Compound & Space group & System & Theory & Calculated band-gap energy [eV] & observed \\
\hline
SnZnTe2 & P63mc & - & GGA-PBE & 0.41 & - \\
ordered MoSe$_{1.5}$Te$_{0.5}$ & P3m1, no. 156 & -0.8% biaxial strain in the (0001) plane & rev-vdW-DF2 & 0.68 & MoSe1.5Te0.5 (alloy, P63/mmc): optical gap 1.42 eV (1 layer, photoluminescence peak) \\
PbCdAs$_2$ & P$\bar{4}$m2, no. 115 & at 8 GPa & GGA-PBEsol & 0.00 & - \\
aktashite (Hg$_3$Cu$_6$As$_4$S$_{12}$) & - & - & HSEsol & 1.28 & - \\
iron diboride & Pnma, no. 62 & - & GGA-PBEsol & 0.44 & - \\
InOH & Fddd, no. 70 & - & HSE & 3.13 & - \\
Ti$_2$CO$_2$ & I$\bar{4}$m2, no. 119 & at 9 GPa & HSE & 1.57 & - \\
Cd$_2$BaS$_3$ & Cmmm, no. 65 & at 2 GPa & DFT-LDA & 0.00 & - \\
H2TaNbSe6 & R3 & - & DFT-LDA & 0.00 & - \\
MoZrSi$_4$ & P2, no. 3 & +0.8% biaxial strain in the (010) plane & r²SCAN & 0.00 & - \\
Al4SbAs3 & P-43m & - & HSE & 1.41 & - \\
In2GaAlO6 (indium gallium aluminum oxide) & #146 & - & HSE06@PBE & 3.82 & - \\
3R-MoS2 & R3m & +0.75% biaxial strain in the (0001) plane & GW (G0W0@PBE) & 1.11 & - \\
HfSSe & P2/m, no. 10 & +3% biaxial strain in the (100) plane & B3LYP & 1.81 & - \\
Pt$_2$Fe & I4/mmm, no. 139 & on the lattice of FeNi2 & PW91 & 0.00 & - \\
RuCuAl4 & P4/nmm & +1% biaxial strain in the (001) plane & GGA-PBE & 0.00 & - \\
AlPtCoTi & P4mm, no. 99 & - & GGA-PBE & 0.00 & - \\
Al$_2$Ru$_4$NbTi & P4/mmm, no. 123 & +2% biaxial strain in the (001) plane, other dimensions held & LAK & 0.00 & - \\
C & Fd-3m & - & GW (G0W0@PBE) & 5.56 & band gap 5.5 eV (diamond, 300 K) \\
Sn$_5$Si$_7$ & Cm, no. 8 & - & r²SCAN & 0.00 & - \\
AlMnBi$_2$O$_6$ & P4/mmm, no. 123 & at 8 GPa & HSE & 0.00 & - \\
NiPtFe$_6$ & P4/mmm, no. 123 & -2.25% biaxial strain in the (110) plane, other dimensions held & GGA-PBEsol & 0.00 & - \\
Ca$_2$SrF$_6$ & P$\bar{3}$m1, no. 164 & -3.6% biaxial strain in the (0001) plane & GW (G0W0@PBE) & 10.54 & - \\
ordered In$_{0.25}$Ga$_{0.75}$S & P3m1, no. 156 & - & PBE+D3 & 1.18 & - \\
WVS3Se & P3m1 & +3% uniaxial strain along [11-20], other dimensions held & PBE+D3(BJ) & 0.00 & - \\
MgZnGe2O6 & R3 & +3% biaxial strain in the (0001) plane & HSE06@PBE & 4.25 & - \\
ordered Mg$_{0.75}$Cd$_{0.25}$O & Pm$\bar{3}$m, no. 221 & -0.5% biaxial strain in the (111) plane & r²SCAN & 1.85 & - \\
CoF2 & P42/mnm & - & HSE03 & 4.50 & - \\
TiTa2Nb2N5 & R3m & - & GGA-PBEsol & 0.00 & - \\
cesium monosilicide & I4$_1$/acd, no. 142 & - & GGA-PBE & 1.11 & - \\
3C-silicon carbide & F$\bar{4}$3m, no. 216 & +1% biaxial strain in the (111) plane & RPBE & 1.32 & unstrained SiC (3C, F-43m): band gap 2.2 eV (298 K) \\
AlYN$_2$ & R$\bar{3}$m, no. 166 & - & HSE & 1.75 & - \\